DFT (r2SCAN) gives Cs3Ag4Te3Cl [P-6m2] a heat of formation of -0.76 eV per atom. hybrid DFT (HSE06) predicts that sodium monosulfide (Na₂S) [No. 62] has a volume of 21.2 Å³/atom. In the lab, Na2S (Fm-3m) shows a volume of 23.39 Å³/atom (diffraction). DFT-PBE predicts that Fe2Cr3S6 [P31m] has a site magnetic moment (max.) of 2.65 Bohr magnetons, a magnetic polarization J of 0.13 T, an unsigned degree of spin polarisation at EF of 98 % and an energy change from FM to the most stable non-FM ordering of -123 meV per magnetic atom. hybrid DFT (HSE06) gives MoW₃S₄I₄ [No. 160] a calculated band gap of 1.83 eV. PBEsol+DMFT at 600 K, paramagnetic gives PbFe2O4 [Ama2] (double counting: following, kelvin: 600) a band gap of the paramagnetic state from DMFT of 3.6 eV, a maximum persistent local magnetic moment along one axis in the paramagnetic state (DMFT) of 4.7 Bohr magnetons and a largest single-axis instantaneous local moment from dynamical mean-field theory of 4.69 Bohr magnetons. hybrid DFT (HSE06) gives Cd₇Cs₂Te₈ [No. 1] a calculated smallest valence-to-conduction band separation at the same k-point of 1.81 eV. DFT-PBE predicts that Cr₃HC₂O₂ [No. 187] has a modulus of rigidity of 109 GPa and a modulus of elasticity of 282 GPa. LAK predicts that CsNa2P [P-6m2] has a heat of formation of -0.30 eV per atom. r²SCAN+U predicts that VCrO₃F [No. 38] has a site magnetic moment (max.) of 2.39 Bohr magnetons, a magnetic polarization J of 0.75 T and an energy change from FM to the most stable non-FM ordering of 18 meV per magnetic atom. hybrid DFT (HSE06) gives Zn₂MnAs₂ [No. 164] a calculated band gap of 0.46 eV. DFT (r2SCAN) predicts that Cu3SbS3 [R-3] has a heat of formation of -0.21 eV per atom. Measurements on Cu3SbS3 (P21/c) find a formation enthalpy of -219 kJ/mol (powder, 298 K, EMF with a Cu+ solid electrolyte). hybrid DFT (HSE06) predicts that LaCa₂SbO₆ [No. 14] has a calculated band gap of 5.35 eV. r²SCAN+U gives MnAgRbF₆ [No. 216] a heat of formation of -2.45 eV per atom. LAK gives SrNaP [No. 189] a volume of 25.4 Å³/atom. hybrid DFT (HSE06) predicts that Li₃SiBO₅ [No. 1] has a calculated band gap of 7.64 eV. DFT-PBE predicts that orthorhombic TiGdO₃ has a volume of 11.9 Å³/atom. DFT (r2SCAN) gives Os₄Hf₉Si [No. 194] a volumetric mass density of 14.95 g/cm^3, an energy of cohesion of 7.25 eV per atom and a DOS at the Fermi level of 0.461 per eV per atom. DFT (r2SCAN) gives Al₂Ga₄LuYb [No. 123] a B0 of 78 GPa. r²SCAN+rVV10 gives chalcopyrite silver aluminium diselenide a volume of 24.3 Å³/atom. As measured, it has a volume of 23.83 Å³/atom (diffraction). DFT (r2SCAN) predicts that ScLa₂P₂ [No. 129] has a site magnetic moment (max.) of 0.22 Bohr magnetons, a magnetic polarization J of 0.00 T, an unsigned degree of spin polarisation at EF of 0.0 % and an energy change from FM to the most stable non-FM ordering of -1.7 meV per magnetic atom. DFT (r2SCAN) predicts that Ir₅Hf₃B₂ [No. 127] has a total magnetic moment per atom of 0.00 Bohr magnetons per atom. DFT (r2SCAN) gives NpPS [P21/m] a volumetric mass density of 8.03 g/cm^3, a formation energy ΔEcp relative to the most competing phases of -66 meV per atom, an energy of cohesion of 5.20 eV per atom and a DOS at the Fermi level of 0.15 per eV per atom. r²SCAN+U predicts that VMnO₃F₃ [No. 146] has a B0 of 61 GPa. DFT-PBE gives Os₂TaTi [No. 65] a volumetric mass density of 16.32 g/cm^3, an energy of cohesion of 8.05 eV per atom and a DOS at the Fermi level of 0.56 per eV per atom. DFT (r2SCAN) predicts that Fe5CoP2 [P1] has a site magnetic moment (max.) of 2.77 Bohr magnetons, a magnetic polarization J of 1.66 T, an unsigned degree of spin polarisation at EF of 52 % and an energy change from FM to the most stable non-FM ordering of 26.9 meV per magnetic atom. DFT-PBE predicts that Be₂H₇P₃O₇ [No. 5] has a calculated band gap of 5.22 eV. r²SCAN+rVV10 gives caesium lead triiodide (CsPbI₃) [No. 2] a formation energy ΔEcp relative to the most competing phases of 54 meV per atom. r²SCAN+rVV10 predicts that LiAg2I3 [Cmme] has a calculated band gap of 2.35 eV. r²SCAN+rVV10 gives AgCuGa2Te2Se2 [C2] a heat of formation of -0.40 eV per atom. r²SCAN+rVV10 predicts that BaCoS2 [Cmcm] has a site magnetic moment (max.) of 2.15 Bohr magnetons, a magnetic polarization J of 0.00 T and an energy change from FM to the most stable non-FM ordering of -218 meV per magnetic atom. Experimentally, BaCoS2 (P4/nmm) has an ordered moment of 3 μB (for Co, roughly, by neutron diffraction, on a powder). r²SCAN+rVV10 gives SnGeS₂ [No. 14] a calculated smallest valence-to-conduction band separation at the same k-point of 1.39 eV. DFT (r2SCAN) predicts that TlRbF₄ [No. 14] has a heat of formation of -2.38 eV per atom.